Simulation summary

Task: estimate the HISS result for Mg2La2Cu2Si3Ge in No. 5.
Answer: density of states within about 0.2 eV of the Fermi energy 0.262 states/eV per atom

Q: What does DFT-PBEsol give for Co2Al2Si in No. 164 (-2% uniaxial strain along [0001])?
A: The density of states within about 0.2 eV of the Fermi energy is 0.610 states/eV per atom, the energy relative to the unstrained structure is 4.683 meV/atom and the uniaxial stress (tension positive) is -6.007 GPa.

Q: What does DFT-HSE06 give for Y2Ir2In in No. 71 (+3% biaxial strain in the (100) plane, other dimensions held)?
A: The density of states within about 0.2 eV of the Fermi energy is 0.467 states/eV per atom, the energy relative to the unstrained structure is 28.95 meV/atom and the mean in-plane stress σ∥ (positive = tensile) is 6.762 GPa.

Q: What does HSE12 give for LiTi2C in No. 160?
A: The density of states within about 0.2 eV of the Fermi energy is 0.654 states/eV per atom and the mean Fermi speed is 2.653 10⁵ m/s.

Task: estimate the WC result for YRhAgZn in No. 216.
Answer: density of states within about 0.2 eV of the Fermi energy 0.580 states/eV per atom and mean Fermi speed 5.577 10⁵ m/s

Task: estimate the HSE12 result for SrAuCuGe2 in No. 119 (+1.5% biaxial strain in the (001) plane).
Answer: density of states within about 0.2 eV of the Fermi energy 0.264 states/eV per atom, energy relative to the unstrained structure 3.399 meV/atom and mean in-plane stress σ∥ (positive = tensile) 1.805 GPa

Q: What does DFT-r2SCAN give for MgScPtZn in No. 216?
A: The density of states within about 0.2 eV of the Fermi energy is 0.489 states/eV per atom, the mean Fermi speed is 6.594 10⁵ m/s, the free-carrier plasma energy averaged over all directions is 5.894 eV and the orientation-averaged ρλ product is 9.934 10⁻¹⁶ Ω m².

Q: What does DFT-HSE06 give for VPt in No. 221 (on the lattice of VRu) (remark: doubtful)?
A: The density of states within about 0.2 eV of the Fermi energy is 0.515 states/eV per atom and the spin polarization around the Fermi energy is 64.09 %.

Q: What does DFT-HSE06 give for Ga2AlPSb2 in No. 119?
A: The density of states within about 0.2 eV of the Fermi energy is 0.345 states/eV per atom.

Task: estimate the DFT-PBEsol result for W5Nb3 in No. 6.
Answer: density of states within about 0.2 eV of the Fermi energy 0.765 states/eV per atom, Voigt–Reuss–Hill shear modulus 76.87 GPa, modulus of elasticity (Hill average) 209.9 GPa, Voigt-Reuss-Hill Poisson ratio ν_VRH 0.365, longitudinal wave velocity of the polycrystalline aggregate 4.916 km/s and polycrystalline transverse sound velocity 2.266 km/s

Task: estimate the DFT-PBEsol result for GaAl4N2Sb3 in I-4m2.
Answer: density of states within about 0.2 eV of the Fermi energy 0.417 states/eV per atom

Q: What does rMS-RPBEl give for SnPb3C2Ge2 in No. 25 (-0.8% biaxial strain in the (001) plane)?
A: The density of states within about 0.2 eV of the Fermi energy is 0.267 states/eV per atom.

Task: estimate the rSCAN result for Zr2Sn in No. 139.
Answer: density of states within about 0.2 eV of the Fermi energy 0.543 states/eV per atom and mean Fermi speed 2.938 10⁵ m/s

Q: What does DFT (LDA) give for CaAgZnSi2 in No. 119 (-1.5% biaxial strain in the (001) plane)?
A: The density of states within about 0.2 eV of the Fermi energy is 0.189 states/eV per atom, the energy relative to the unstrained structure is 4.162 meV/atom and the mean in-plane stress σ∥ (positive = tensile) is -2.490 GPa.

Q: What does DFT-PBEsol give for NiSiGe in F-43m?
A: The density of states within about 0.2 eV of the Fermi energy is 0.330 states/eV per atom, the mean Fermi speed is 7.469 10⁵ m/s, the Voigt–Reuss–Hill shear modulus is 41.90 GPa, the modulus of elasticity (Hill average) is 114.2 GPa, the elastic stiffness constant C11 is 180.5 GPa and the elastic stiffness constant C12 is 117.6 GPa.

Q: What does DFT-PBEsol give for Sn2GeSi in Pmm2 (at 1 GPa)?
A: The density of states within about 0.2 eV of the Fermi energy is 0.066 states/eV per atom.

Task: estimate the DFT-r2SCAN result for MoCu in P4/mmm (on the lattice of MoIr).
Answer: density of states within about 0.2 eV of the Fermi energy 0.825 states/eV per atom and mean Fermi speed 4.833 10⁵ m/s

Task: estimate the PBEsol+SOC result for ordered InSb0.25P0.75 in No. 221 (on the lattice of In4SbAs3).
Answer: density of states within about 0.2 eV of the Fermi energy 0.606 states/eV per atom

Q: What does LAK give for Sc2IrAg in No. 225 (on the lattice of Sc2IrCu)?
A: The density of states within about 0.2 eV of the Fermi energy is 0.457 states/eV per atom and the mean Fermi speed is 5.448 10⁵ m/s.

Q: What does DFT-PBEsol give for ZrIrAl in No. 194?
A: The density of states within about 0.2 eV of the Fermi energy is 0.441 states/eV per atom, the free-carrier plasma energy averaged over all directions is 5.263 eV, the in-plane Drude plasma frequency is 4.771 eV, the bare c-axis plasma frequency ωp,c is 6.129 eV, the orientation-averaged ρλ product is 12.01 10⁻¹⁶ Ω m² and the product of resistivity and electron mean free path in the ab plane is 13.13 10⁻¹⁶ Ω m².

Q: What does DFT-HSE06 give for TaWMo3 in No. 107?
A: The density of states within about 0.2 eV of the Fermi energy is 0.279 states/eV per atom.

Task: estimate the DFT-HSE06 result for Sr3Si5 in No. 189.
Answer: density of states within about 0.2 eV of the Fermi energy 0.297 states/eV per atom, Voigt–Reuss–Hill shear modulus 36.81 GPa, modulus of elasticity (Hill average) 88.03 GPa, elastic stiffness constant C11 105.6 GPa, elastic stiffness constant C12 24.93 GPa and elastic stiffness constant C13 22.06 GPa

Q: What does optB88-vdW give for ZrIrZnIn in No. 216?
A: The density of states within about 0.2 eV of the Fermi energy is 0.275 states/eV per atom and the mean Fermi speed is 2.797 10⁵ m/s.

Task: estimate the HSE12s result for SrCu4Sb2 in R-3m.
Answer: density of states within about 0.2 eV of the Fermi energy 0.146 states/eV per atom

Q: What does DFT-PBEsol give for ScZrRuFe in F-43m (-2.25% biaxial strain in the (001) plane)?
A: The density of states within about 0.2 eV of the Fermi energy is 0.688 states/eV per atom, the mean Fermi speed is 4.219 10⁵ m/s, the energy relative to the unstrained structure is 17.43 meV/atom and the mean in-plane stress σ∥ (positive = tensile) is -8.176 GPa.

Q: What does DFT (LDA) give for Ru?
A: The density of states within about 0.2 eV of the Fermi energy is 0.741 states/eV per atom, the mean Fermi speed is 7.196 10⁵ m/s, the Voigt–Reuss–Hill shear modulus is 220.4 GPa, the modulus of elasticity (Hill average) is 552.3 GPa, the elastic stiffness constant C11 is 658.1 GPa and the elastic stiffness constant C12 is 227.1 GPa.
In the lab, it shows a shear modulus of 171 GPa (hcp, 298 K, approximate), a Young's modulus of 422 GPa (annealed), a C11 of 563 GPa and a C12 of 187.8 GPa (hcp, single crystal, 298 K, adiabatic).

Task: estimate the DFT-r2SCAN result for PbSn2ZnTe4 in No. 12.
Answer: density of states within about 0.2 eV of the Fermi energy 0.115 states/eV per atom

Q: What does DFT-HSE06 give for TiWRu4Al2 in P4/mmm?
A: The density of states within about 0.2 eV of the Fermi energy is 0.033 states/eV per atom.

Task: estimate the rSCAN result for ordered Sn0.5Ge0.5 in No. 166 (at 2 GPa).
Answer: density of states within about 0.2 eV of the Fermi energy 0.131 states/eV per atom

Q: What does rev-vdW-DF2 give for HfTiPd2W2 in Imm2?
A: The density of states within about 0.2 eV of the Fermi energy is 1.047 states/eV per atom.

Q: What does DFT (LDA) give for ZnCoB in P4/nmm?
A: The density of states within about 0.2 eV of the Fermi energy is 0.228 states/eV per atom.

Task: estimate the r²SCAN+SOC result for Ti2TaW5 in No. 12.
Answer: density of states within about 0.2 eV of the Fermi energy 0.933 states/eV per atom